[GGA-PBEsol] Ba₂MgWO₆ [Fm3̄m], same cell size and shape as Ba₂CdWO₆: static ε_r = 43 [measured: unstrained Ba2MgWO6 (perovskite, Fm-3m): static permittivity 20 (ceramic, microwave frequency)]
[GGA-PBEsol] ordered Hg₀.₄Zn₀.₆Se₀.₄Te₀.₆ [R3m]: formation energy = -0.3 eV atom⁻¹
[r²SCAN] AlZn₂SbSO₅ [P1]: effective mass of electrons = 0.26 m₀
[GGA-PBEsol] Ca₂AlNbO₆ [I4/m], same cell size and shape as Sr₂AlNbO₆: lowest optical phonon frequency at Γ (imaginary shown as negative) = -109.7 cm^-1
[HSE] W2TiSiC4 [P3m1], -1% biaxial strain in the (0001) plane: calculated band gap = 0.0 eV
[HSE] WH [P63/mmc], -1.5% biaxial strain in the (0001) plane (remark: without LO-TO splitting): maximum zone-center phonon frequency (no LO-TO splitting) = 1090 cm^-1
[GGA-PBEsol] BaVNiP₂ [I4̄m2], -0.8% biaxial strain parallel to (110) (remark: without LO-TO splitting): maximum zone-center phonon frequency (no LO-TO splitting) = 424 cm^-1
[r²SCAN] CaLaPd₂As₂ [P3̄m1]: a-axis length = 4.312 Å, lattice parameter c = 8.146 Å, density ρ = 6.856 g/cm3, mean nearest-neighbor separation = 2.724 Å
[r²SCAN] Ti2IrAl5 [C222]: a-axis length = 5.483 Å, b-axis length = 8.081 Å, lattice parameter c = 5.477 Å, density ρ = 5.787 g/cm3, mean nearest-neighbor separation = 2.718 Å
[LDA] LuScTi₄Co₆ [I4/mmm]: density of states N(E) averaged over approximately E_F ± 0.4 eV = 1.104 states/eV per atom, maximum site-projected spin moment = 0.000 μB
[MACE-MPA-0 (machine-learned potential)] HfSi2GeSe8 [Cmm2] (remark: without LO-TO splitting): maximum zone-center phonon frequency (no LO-TO splitting) = 261 cm^-1
[GGA-PBEsol] HfNbZn₆ [P4/mmm]: bulk modulus K = 126 GPa
[HSE] Ti₂ZnSi [P4/mmm]: second-order elastic constant C13 = 72.96 GPa, second-order elastic constant C33 = 223.0 GPa, second-order elastic constant C44 = 97.96 GPa, ν_H = 0.327, longitudinal sound velocity v_l (polycrystalline) = 5.986 km/s, transverse elastic wave velocity in the polycrystal = 3.035 km/s
[GGA-PBEsol] MgScIrNi [F4̄3m]: formation energy = -0.5 eV atom⁻¹
[HSE] LiGaSeS [I2₁2₁2₁]: mean atomic volume = 22 Å3/atom
[PBEsol+SOC] kagome FeGe, ε_[11̄00] = -2.4%, uniaxial: calculated band gap = 0.0 eV [measured: unstrained FeGe (hexagonal kagome (CoSn type), P6/mmm): band gap 0 eV (metallic, no gap)]